{"compound": "FeO6RuSr2", "space_group": "P4/mmm", "method": "r2SCAN", "remark": "doubtful", "spin polarisation near the Fermi level [%]": -18.66}
{"compound": "SnSSe", "system": "sheet", "method": "SevenNet-0 (machine-learned potential)", "remark": "without LO-TO splitting", "highest zone-center phonon [cm-1]": 257}
{"compound": "AsGa3NP", "space_group": "P3m1", "system": "+1.2% biaxial strain in the (11-20) plane", "method": "PBEsol", "theoretical band gap [eV]": 0.00}
{"compound": "Sc3PbB", "space_group": "Pm-3m", "system": "at 6 GPa", "method": "r2SCAN+rVV10", "volume [Å³/atom]": 19.1, "measured": "Sc3PbB (Pm-3m) at ambient pressure: volume = 19.75 Å³/atom (diffraction)"}